Calculated properties

Experiment gives Ag2GeS3 (Cmc21) a band gap of 1.98 eV (optical absorption edge). Calculations on Ag2GeS3 (space group Cmc2_1, #36) with DFT-PBEsol yield a computed energy band gap of 0.39 eV.
Calculations on In2KCsO2 (space group Cm, #8) with DFT-PBEsol yield a V/N of 24.9 A^3/atom.
Calculations on Al2GaP2As (space group I-4m2, #119) (under uniaxial strain of +4.5% in the [110] direction) with PET-MAD-S 1.6 (machine-learned potential) yield a directionally averaged lattice thermal conductivity κ_L at room temperature of 41.85 W/mK, a lattice thermal conductivity perpendicular to the c axis at room temperature of 48.80 W/mK and an isotropic average of the lattice thermal conductivity tensor at room temperature in the absence of isotopic disorder of 42.95 W/mK.
With r²SCAN+D3(BJ), we obtain for ZrTiS3Se (space group Cm, #8) a computed energy band gap of 0.47 eV.
Calculations on B2 CoHf (space group Pm-3m) (on the lattice of CoIn) with DFT-HSE06 yield a magnetic moment per atom of 0.49 Bohr magnetons per atom.
Calculations on Li7O2Cl3 (space group I4/mmm) with DFT (LDA) (remark: doubtful) yield an orientationally averaged effective hole mass (harmonic average) of 1.548 mₑ.
With DFT-HSE06, we obtain for ZnAgCaSi2 (space group I-4m2, #119) (under biaxial strain of +3% in the (001) plane, other dimensions fixed) a DOS within ~0.2 eV of E_F of 0.163 states/eV per atom, a strain energy of 17.04 meV atom⁻¹ and a direction-averaged in-plane stress σ_ip (positive for tension) of 4.498 GPa.
With PET-MAD-S 1.6 (machine-learned potential), we obtain for Hf2ZnAl3 (space group R-3m) (remark: without LO-TO splitting) a highest optical phonon frequency at Γ of 473 cm-1.